Calculated properties

Fe₃CoB₂ in Fmm2, uniaxial strain ε = +2.4% along [010] by r²SCAN => theoretical band-gap energy 0.00 eV
Zr₂PtNiSn₂ in R3m by r²SCAN => theoretical band-gap energy 0.77 eV
stishovite (SiO₂) in P4₂/mnm by PBE0@PBE => theoretical band-gap energy 8.26 eV [lab value: optical gap 8.75 eV (single crystal, 290 K, optical absorption threshold)]
Sn₂GeSi in R3m, +2.4% biaxial strain parallel to (0001) by LDA => theoretical band-gap energy 0.00 eV